Calculated properties

At the LDA level, YTiGe in P4/nmm shows a near-Fermi-level density of states (DOS, window half-width ≈ 0.2 eV) of 1.092 states/eV per atom. According to BLYP, Ba2PNbO6 in P4/mmm, tetragonal has a near-Fermi-level density of states (DOS, window half-width ≈ 0.2 eV) of 0.062 states/eV per atom. At the PBE level, CoNiSi2 in Pmn21, orthorhombic shows a longest Co–X distance (X = first-shell neighbor) of 2.744 Å. According to LDA, a 2D sheet of ZrNBr (zirconium nitride bromide) (-2% in-plane biaxial strain) has an E_vac − E_VBM of 6.52 eV. At the PBE level, Co3Cu7Sb3 in P63, hexagonal shows an enthalpy of formation of 0.12 eV/atom. According to PBE, ordered KBr0.5I0.5 in P4/mmm, tetragonal has a density of 3.195 g/cm³, an average nearest-neighbor distance of 3.609 Å, a cell length a of 4.200 Å, a cell length c of 8.396 Å and a mean bond length between the K site and its 14 nearest neighbours of 3.878 Å. At the MACE-MPA-0 (machine-learned potential) level, In5AlPSb5 in Cm, monoclinic shows an atomic volume of 33.2 Å³/atom. At the LDA level, Ni2B (dinickel boride) in I4/mcm, tetragonal (+2% biaxial strain parallel to (110)) shows an atomic volume of 8.4 Å³/atom. Experiment gives unstrained Ni2B (I4/mcm) a volume of 8.82 Å³/atom (diffraction). According to PBE0@PBE, beta-TaNO in P21/c, monoclinic (uniaxial strain ε = -3.6% along [001]) has a computed bandgap of 3.78 eV. Experimentally, unstrained TaNO (P21/c) has a band gap of 2.5 eV (approximate value). At the SevenNet-l3i5 (machine-learned potential) level, ordered Sc0.75Ga0.25N in P4/mmm, tetragonal (sheared by +1.2% between the [100] and [001] axes) shows a strain energy E_s of 0.672 meV per atom and a shear stress σ_s of 1.601 GPa. According to MACE-MPA-0 (machine-learned potential), InGaNAs in P3m1, trigonal (remark: without LO-TO splitting) has an ω_max(Γ) of 430 1/cm. At the r²SCAN level, ZrN (zirconium mononitride) in P63/mmc, hexagonal (uniaxial strain ε = -3% along [1-100]) shows an atomic volume of 11.9 Å³/atom. In experiments on unstrained ZrN (Fm-3m), the volume is 11.99 Å³/atom (diffraction). At the GFN1-xTB (tight binding) level, GaAl2P3 in Cc shows a total-energy difference E − E(ordered Imm2) of -0.222 meV per atom. According to PET-OMat-S (machine-learned potential), fluorite-type cobalt disilicide in Fm-3m, cubic (+1% biaxial strain parallel to (001)) has a strain energy E_s of 2.007 meV per atom and a ⟨σ_∥⟩ (tension positive) of 2.331 GPa. At the SevenNet-l3i5 (machine-learned potential) level, Mg2YTaO6 in P4/mmm shows a lowest ω_opt(Γ) (< 0 if imaginary) of -321.8 1/cm. According to r²SCAN+D3(BJ), a 2D sheet of Sb3In2GaSe6Te3 (remark: doubtful) has an E_vac − E_CBM of 4.06 eV. At the GFN1-xTB (tight binding) level, TaW2MoSe8 in P-6m2, hexagonal (remark: without LO-TO splitting) shows an ω_max(Γ) of 302 1/cm. At the LAK level, MnNiF4 in Cmmm, orthorhombic (remark: not the ground state) shows a magnetic moment per atom of 1.17 μB/atom. At the PBE level, AlGaZnO4 in R3m, rhombohedral shows an effective mass of electrons of 0.25 m0. At the PBE level, ordered Sc0.5In0.5N in R-3m, rhombohedral shows an atomic volume of 12.2 Å³/atom. At the PBEsol level, a 2D sheet of Sb (elemental antimony) (-1% in-plane biaxial strain) (remark: doubtful) shows a work function of 3.79 eV. According to MACE-MPA-0 (machine-learned potential), Fe2CoMnB2 in Fmm2 has a lowest ω_opt(Γ) (< 0 if imaginary) of 83.71 1/cm. At the optB88-vdW level, NbWS2Se2 in P-6m2 (+1.5% uniaxial strain along [11-20]) shows a computed bandgap of 0.00 eV. At the HSE03 level, ordered Sc0.25Al0.75N in Cm, monoclinic shows a computed lowest direct band-gap energy E_dir of 4.854 eV.